## Sr₃V₂O₅Br₂ [I4/mmm]
GGA-PBEsol results
density: 5.114 g/cm³
mean distance to the nearest neighbour: 2.297 Å
lattice constant a: 3.945 Å
lattice constant c: 25.22 Å
mean distance from the V site to its 5 nearest neighbours: 1.961 Å

## InPb [R3̄m]
GGA-PBEsol results
elastic constant C13: 32.34 GPa
elastic constant C33: 56.41 GPa
elastic constant C44: 5.44 GPa
Poisson's ratio (Hill average): 0.434
longitudinal speed of sound in a polycrystal: 2.252 km/s
transverse speed of sound in a polycrystal: 0.768 km/s

## SnSi6C7 [R3m]
GGA-PBE results
electron effective mass: 0.45 m_e

## Pb2ZrHfO6 [R3m], -0.8% uniaxial strain along [0001]
WC results
electron effective mass: 0.35 m_e

## InGa₅Al₂As₈ [Cm]
PET-OMat-S+D3(BJ) (machine-learned potential) results
bulk modulus: 65 GPa

## Fe₃Co₂Ni [P2/m], +2% (100) biaxial strain, out-of-plane dimension fixed
MACE-MPA-0 (machine-learned potential) results
energy relative to the unstrained cell: 12.75 meV/atom
mean in-plane stress, positive in tension: 8.355 GPa

## B2 CaTl, sheared by +2.25% between the [001] and [110] axes
PET-OMat-S (machine-learned potential) results
energy relative to the unstrained cell: 1.320 meV/atom
shear stress: 0.623 GPa

## ordered In₀.₇₅Ga₀.₂₅S [I4̄2m]
LDA results
formation energy: -0.59 eV/atom

## ThGa₂C [R3̄m]
r²SCAN results
remark: without LO-TO splitting
highest zone-center phonon: 974 cm-1

## RbInS2 [I4/mcm]
GGA-PBEsol results
elastic constant C13: 8.12 GPa
elastic constant C33: 91.95 GPa
elastic constant C44: 10.29 GPa
Poisson's ratio (Hill average): 0.259
longitudinal speed of sound in a polycrystal: 3.266 km/s
transverse speed of sound in a polycrystal: 1.863 km/s

## Hg3Sb2 [Pn-3m]
GGA-PBEsol results
remark: doubtful
density of states within about 0.2 eV of the Fermi level: 0.426 states/eV per atom

## HfTiO4 [P2/c]
GGA-PBEsol results
volume: 10.4 Å³/atom

## Li₄ZrS₃O [Cmc2₁]
HSE06@PBE results
theoretical smallest direct gap: 3.867 eV

## InScAl₂S₆ [Cm]
MACE-MPA-0+D3(BJ) (machine-learned potential) results
volume: 20.4 Å³/atom

## Pb4MnS2Te3 [C2/m], +1% biaxial strain in the (001) plane
GGA-PBE results
magnetic moment: 0.50 μB/atom

## ordered Sn₀.₅Si₀.₅O₂ [Cmmm], -0.5% strain applied along the [100] axis
GW (G0W0 from LDA) results
theoretical band gap: 3.89 eV

## ordered PtS₁.₂₅Se₀.₇₅ [Pm]
GFN1-xTB (tight binding) results
remark: doubtful: it relaxed to a cell whose proportions differ from the given one's by over 8%
volume: 18.4 Å³/atom

## ScTaSbP [P6̄m2], +2.4% strain applied along the [0001] axis
GGA-PBEsol results
mean transverse strain: -0.944 %

## SnGeSi4O12 [C2]
RPBE results
hole mass (harmonic mean over directions): 3.617 m_e

## YSi2 [P6/mmm], +2% biaxial strain in the (0001) plane
LDA results
remark: without LO-TO splitting
highest zone-center phonon: 381 cm-1

## Bi-V
CHGNet 0.3.0 (machine-learned potential) results
volume: 32.3 Å³/atom
expt.: Bi (R-3m): volume 35.38 Å³/atom (diffraction)

## SnC [P6₃mc], sheared by +4.5% between the [11̄00] and [112̄0] axes
GGA-PBEsol results
hole mass (harmonic mean over directions): 0.185 m_e
energy relative to the unstrained cell: 8.886 meV/atom
shear stress: 3.972 GPa

## SnReS₂Se₂ [P3m1]
PET-OMat-S (machine-learned potential) results
remark: doubtful: it includes the strain energy of another functional's geometry
formation energy: -0.07 eV/atom

## gamma-Ge3N4 [Fd-3m]
GGA-PBE results
lattice constant a: 8.313 Å
density: 6.334 g/cm³
mean distance to the nearest neighbour: 1.945 Å
expt.: a = 8.213 Å (γ, spinel), density 6.57 g/cm³ (γ, spinel)

## Cd₃SeTe₂ [P3m1], -2.4% strain applied along the [0001] axis
LDA results
mean transverse strain: 0.759 %

## Li3Cr2O5 [Cm]
PBE+U results
formation energy: -2.27 eV/atom

## Cu3Au-type TiPt₃, biaxially strained by -2.4% in the (001) plane
MEAM (force field) results
lowest optical phonon at the zone centre (negative if imaginary): 122.5 cm⁻¹

## Ca₂Mg₄AsBi₃ [P3m1]
LDA results
remark: doubtful: it includes the strain energy of another functional's geometry
formation energy: -0.68 eV/atom

## ordered Hg₀.₅Zn₀.₅S [P3m1]
GGA-PBE results
electron effective mass: 0.08 m_e

## MgCdSSe [P3m1], biaxially strained by +2.4% in the (101̄0) plane
vdW-DF-cx results
energy relative to the unstrained cell: 6.300 meV/atom
mean in-plane stress, positive in tension: 1.627 GPa

## AgCuAl [P3m1]
MACE-MPA-0 (machine-learned potential) results
volume: 15.2 Å³/atom

## delafossite AgInO₂, biaxially strained by -1.2% in the (101̄0) plane
GGA-PBEsol results
volume: 14.5 Å³/atom
expt.: unstrained AgInO2 (R-3m): volume 14.63 Å³/atom (diffraction)